First-principles data

## TlGaSe$_{2}$ (thallium gallium diselenide) (Pmn2$_{1}$)
r2SCAN meta-GGA results
volume: 26.3 A^3/atom
lab value: TlGaSe2 (I4/mcm): volume 26.01 Å³/atom (diffraction)

## As2 Lu1 Na1 O7 (C2)
r2SCAN meta-GGA results
E$_{form}$: -2.15 eV/atom

## MoP$_{2}$ (molybdenum diphosphide) (Cmc2$_{1}$)
HSE06 hybrid DFT results
volume: 14.4 A^3/atom

## Ca2 Li1 O1 Sb1 (P4/mmm)
r2SCAN+D3(BJ) results
E$_{form}$: -1.96 eV/atom

## Hf3Se2 (I4/mmm), +0.5% uniaxial strain along [110]
HSE06+D3(BJ) results
volume: 19.8 A^3/atom

## Ge2 O6 Zr1 (Cm)
r2SCAN meta-GGA results
lowest zone-center optical phonon frequency (negative if imaginary): 72.06 cm-1
relative permittivity ε$_{r}$ (electronic contribution, averaged over directions): 4.162
static refractive index n(0) averaged over directions: 2.040

## Ag1 Al1 Se4 Si1 (I$\bar{4}$)
DFT-LDA results
E$_{form}$: -0.51 eV/atom

## Ca2Au2AsP (P3m1)
HSE06 hybrid DFT results
remark: doubtful
computed E$_{g}$: 0.00 eV